First-principles data

crystal & symmetry & system & theory & result & experimental value \\
\hline
In$_{3}$GaAl$_{3}$P$_{7}$ & R3m & ε$_{biax}$ = +2% in the (0001) plane, all other strains zero & DFT (PBEsol) & calculated smallest direct gap 0.893 eV & - \\
SiCl3 & R-3 & -0.8% biaxial strain in the (0001) plane & HSE06+D3 & calculated smallest direct gap 6.584 eV; hole mass (harmonic mean over directions) 2.483 m_e; energy relative to the unstrained cell 0.279 meV/atom; mean in-plane stress, positive in tension -0.113 GPa & - \\
BaTiSn$_{2}$O$_{6}$ & P4mm & constrained to the BaZrSn$_{2}$O$_{6}$ lattice & r²SCANh & calculated smallest direct gap 3.037 eV & - \\
Au$_{2}$CdGeS$_{4}$ & Pmn2$_{1}$ & - & TPSSh & calculated smallest direct gap 2.130 eV & - \\
ordered HfPtS$_{1.5}$Se$_{2.5}$ & Pm & - & HSE06 hybrid DFT & calculated smallest direct gap 0.972 eV; median energy of the optical transitions 3.415 eV & - \\
Na3Ba3As2Bi & P-62m & at 3 GPa & TPSSh & calculated smallest direct gap 1.288 eV & - \\
ScAgHfTe4 & Imma & - & HSE06 hybrid DFT & calculated smallest direct gap 0.287 eV & - \\
In$_{2}$Si$_{2}$P$_{3}$Br$_{3}$ & - & freestanding sheet & mTASK & calculated smallest direct gap 2.815 eV & - \\
ordered Ga$_{0.5}$Al$_{0.5}$P$_{0.25}$Sb$_{0.75}$ & C2 & - & DFT-LDA & calculated smallest direct gap 0.696 eV & - \\
Ba5Hf4O13 & I4/mmm & +2% uniaxial strain along [001] & BLYP & calculated smallest direct gap 3.871 eV & - \\
pyrite-type GeO$_{2}$ & - & - & HSE06 hybrid DFT & calculated smallest direct gap 3.213 eV & GeO2 (rutile, P42/mnm): band gap = 4.6 eV (single crystal, spectroscopic ellipsometry) \\
LiCd2InSe4 & I-42m & +3% biaxial strain in the (001) plane, other dimensions held & HSE06 hybrid DFT & calculated smallest direct gap 1.919 eV; hole mass (harmonic mean over directions) 0.440 m_e; energy relative to the unstrained cell 12.12 meV/atom; mean in-plane stress, positive in tension 2.236 GPa & - \\